Simulation summary

When Ni3Mn (Pm-3m) is measured, the volume is 11.60 Å³/atom (diffraction). At the MEAM (force field) level, L12 Ni₃Mn in Pm3̄m, no. 221 shows a cell volume per atom of 11 Å^3/atom.

According to DFT-PBE, γ′-Fe₄C in Pm3̄m, no. 221 has a cell volume per atom of 11 Å^3/atom.

At the DFT (LDA) level, SbGaAs₂ in R3m, no. 160 shows a cell volume per atom of 27 Å^3/atom.

According to SevenNet-0 (machine-learned potential), YNi₄Al in P6̄m2, no. 187 (+2% biaxial strain in the (10-10) plane) has a cell volume per atom of 15 Å^3/atom.

According to DFT-PBE, NiCuAl₂ in P2/m, no. 10 has a cell volume per atom of 13 Å^3/atom.

According to MACE-MPA-0 (machine-learned potential), GeSiO4 in C2 has a cell volume per atom of 16 Å^3/atom.

At the DFT-PBE level, tetragonal Nb₅Ge₃ (-2% biaxial strain in the (001) plane) shows a cell volume per atom of 17 Å^3/atom.

At the GFN1-xTB (tight binding) level, GeSi5N8 in Pm (-0.75% biaxial strain in the (001) plane) shows a cell volume per atom of 11 Å^3/atom.

At the PBE+U level, Eu4La3Pt4Ni12 in I-42m shows a cell volume per atom of 18 Å^3/atom.

According to DFT-PBE, InGa₃AlSb₅ in Imm2, no. 44 (+1.2% biaxial strain in the (001) plane) has a cell volume per atom of 32 Å^3/atom.

According to PET-MAD-S 1.6 (machine-learned potential), Au2In in Amm2 (-1.5% biaxial strain in the (001) plane) has a cell volume per atom of 20 Å^3/atom.

In the lab, Cu (Fm-3m) shows a volume of 11.50 Å³/atom (diffraction). According to DFT-PBEsol, Cu in Fm3̄m, no. 225 has a cell volume per atom of 11 Å^3/atom.

Measurements on SrHg (Pm-3m) find a volume of 30.16 Å³/atom (diffraction). According to PET-OMAD-S (machine-learned potential), SrHg in Pm3̄m, no. 221 has a cell volume per atom of 30 Å^3/atom.

In experiments on unstrained Ca2CuO2Cl2 (I4/mmm), the volume is 15.99 Å³/atom (diffraction). At the DFT (LDA) level, Ca2CuO2Cl2 in I4/mmm (+2% biaxial strain in the (001) plane) shows a cell volume per atom of 15 Å^3/atom.

At the CHGNet 0.3.0 (machine-learned potential) level, LaSbFe₂O₆ in R32, no. 155 shows a cell volume per atom of 12 Å^3/atom.

At the DFT-PBE level, SrMgOS in R3m, no. 160 (at 16 GPa) shows a cell volume per atom of 15 Å^3/atom.

According to rev-vdW-DF2, Sc2IrCoO6 in P4mm has a cell volume per atom of 12 Å^3/atom.

As measured, Se (P3221) has a volume of 26.10 Å³/atom (diffraction). At the r2SCAN+D3(BJ) level, t-Se shows a cell volume per atom of 27 Å^3/atom.

At the DFT-PBEsol level, Cd2SnSe2Te in Imm2 shows a cell volume per atom of 25 Å^3/atom.

According to DFT-PBEsol, LiBiV₄O₁₂ in P1̄, no. 2 (at 7.5 GPa) has a cell volume per atom of 11 Å^3/atom.

At the revTPSS level, IrRhAl₂ in P4/mmm, no. 123 (-1% biaxial strain in the (001) plane) shows a cell volume per atom of 13 Å^3/atom.

At the PET-OMat-S (machine-learned potential) level, SiGe in Cm, no. 8 (+3% uniaxial strain along [100]) shows a cell volume per atom of 22 Å^3/atom.

According to PET-OMat-S (machine-learned potential), Nb₂TiWO₈ in Cm, no. 8 (at 6 GPa) has a cell volume per atom of 13 Å^3/atom.

At the PW91 level, Zr4AlN3 in P63/mmc shows a cell volume per atom of 14 Å^3/atom.